Computed values

According to r²SCAN, the (101̄1) dibarium nitride surface [R3̄m] (6.7 Å thin film) has a calculated band gap E_g of 0.00 eV. Experiment gives bulk Ba2N (R-3m) a band gap of 0 eV (metallic, no gap). At the LDA level, the (112̄0) YNiCuZn surface [R3m] (6.2 Å thin film) (remark: doubtful: it includes the strain energy of another functional's geometry) shows a surface energy of 1.63 J/m2. According to r²SCAN, a neutral Tl vacancy (site 2 of 2) in SrTl2SnCl6 [R3] (30-atom cell) has a net μ_spin per cell of 1 μ_B and a largest local spin magnetic moment μ_spin of 0.304 μ_B. At the SevenNet-l3i5 (machine-learned potential) level, a Bi-for-Sn substitution (Bi_Sn) in TiRuIrSn [I4̄m2] (site fraction 1/8) shows a substitution energy E_sub of 1.23 eV. At the BLYP level, a neutral O vacancy (next to 1 Mg and 5 Zn) in MgZnO2 [P2/m] (32-atom cell, from the pure elements) (remark: doubtful: it includes the strain energy of another functional's geometry) shows a formation energy of 4.57 eV. According to sX-LDA, the (100) Cd₂HgS₂Te surface [I4̄m2] (8.6 Å thin film) has an electron affinity of 4.54 eV. According to PET-OMat-S (machine-learned potential), Fe₅PtPd₄ [P4/mmm] has a B_0 of 149 GPa. According to r²SCAN, Cs₂PaF₇ [C2/c] has a V/N of 18.5 A^3/atom. Measurements on it find a volume of 18.07 Å³/atom (100 K, diffraction). According to LDA, Ca₆NiSb₂ [P6̄2m] has a density of states N(E) averaged over approximately E_F ± 0.2 eV of 0.713 states/eV per atom. At the EAM (force field) level, the (112̄0) Co₃Al surface [P6̄m2] (5.1 Å thin film) shows a surface energy of 1.86 J/m2. At the PBEsol+D3(BJ) level, the neutral Mg vacancy (V_Mg) in ordered Mg₀.₅Hg₀.₅S [Pmc2₁] (cell size N_atoms = 32) (remark: doubtful: the moment doesn't fit the electron count, so bands are partly filled on this k-mesh) shows a net μ_spin per cell of 1.698 μ_B and a largest local spin magnetic moment μ_spin of 0.266 μ_B. At the r²SCAN level, the neutral Ir vacancy (V_Ir) in Mg₂Ir₂Al [Immm] (30-atom cell, μ_i = μ_i(pure element)) shows a formation energy of 1.88 eV. According to GGA-PBEsol, the (100) HfWS₄ surface [P2₁] (11.3 Å thin film) has a nearest-neighbor distance averaged over all atoms of 2.414 Å, a distance between the top and bottom atomic planes of the slab of 10.98 Å and a min. internuclear distance of 2.280 Å. At the r2SCAN-L level, a 2D form of Cu₂CrS₄ [I4̄2m] (1L) (remark: doubtful: it includes the strain energy of another functional's geometry) shows a formation energy per atom of -0.43 eV atom⁻¹. According to HSE12s, the (100) CoNiInSb surface [P2₁] (4.9 Å thin film) has a calculated band gap E_g of 0.00 eV. According to r2SCAN+D3(BJ), a neutral Sn-on-Se antisite (Sn_Se) (site 1 of 8) in Sn₂Pt₃S₂Se₈ [P3m1] (cell size N_atoms = 45) has an average outward relaxation of the first-neighbor shell around the defect of 0.076 Å and a maximum displacement of a host atom from its unrelaxed position of 0.790 Å. According to PET-OMAD-S (machine-learned potential), the (100) LaZr₂Ir₂ surface [I4/mmm] (9.0 Å thin film) has a surface energy of 1.47 J/m2. At the GGA-PBEsol level, the (001) Y₂LuScO₆ surface [P2₁/c] (8.6 Å thin film) shows a surface energy of 1.30 J/m2. According to rVV10, Sr₂CdO₃ [Immm] (remark: doubtful) has a direction-averaged hole mass m_h (harmonic mean) of 1.138 m_e. According to HSE06, the neutral F vacancy (V_F) (site 3 of 3) in chromium pentafluoride [C2/c] (cell size N_atoms = 36) has a calculated energy separation between the highest filled and lowest empty states of 1.823 eV, a net μ_spin per cell of 7 μ_B and a largest local spin magnetic moment μ_spin of 1.655 μ_B. At the r²SCAN level, a neutral Sb vacancy in a sheet of GaAl3N3Sb (32-atom cell) (remark: doubtful) shows a work function φ of 4.45 eV. At the r²SCAN level, a Te-for-S substitution (Te_S) (site 3 of 3) in enargite-type Cu₃SbS₄ (site fraction 1/16) shows a unit-cell parameter a of 7.628 Å, a cell parameter along the b axis of 6.589 Å, a lattice parameter c of 6.311 Å, an average bond length at the dopant site (4 nearest neighbors) of 2.591 Å and a volumetric strain based on volume per atom of 2.454 %. According to r²SCAN, the (100) SrMgPt₂Zn surface [I4̄m2] (4.2 Å thin film) has a surface energy of 1.04 J/m2. According to HSEsol, the (11-20) surface of LaHfSbO6 [P312] (8.1 Å film) has a calculated band gap E_g of 4.16 eV.